First-principles data

When CsKNaSb (space group No. 164) is calculated with PBEsol, the electron effective mass is 0.14 m_e.

When Sc₄Au₄CuAg₃ (space group No. 107) is calculated with PET-MAD-S 1.6 (machine-learned potential), the formation energy is -0.58 eV/atom.

In experiments on CuC2NH2Br (P-1), the volume is 13.89 Å³/atom (120 K, diffraction). When CuC2NH2Br (space group P-1) is calculated with rVV10, the volume is 13.6 Å³/atom.

We ran SCAN on MgVSn (space group No. 129) (external pressure of 4 GPa) and found that its volume is 18.4 Å³/atom.

When LaBiAl₂O₆ (space group No. 146) ((0001) in-plane biaxial strain of +3%) is calculated with r2SCAN+D4, the volume is 11.4 Å³/atom.

When Mg₄HfAg (space group No. 123) is calculated with r2SCAN+rVV10 (remark: doubtful: it relaxed to a cell whose proportions differ from the given one's by over 8%), the volume is 20.2 Å³/atom.

When V₂Pd₃ (space group No. 139) is calculated with HSE06, the calculated band gap is 0.00 eV.

We ran PBEsol on Pb₃Ge₃Si₂ (space group No. 25) (in the Sn₃Ge₃Si₂ lattice) and found that its density of states within about 0.2 eV of the Fermi level is 0.150 states/eV per atom.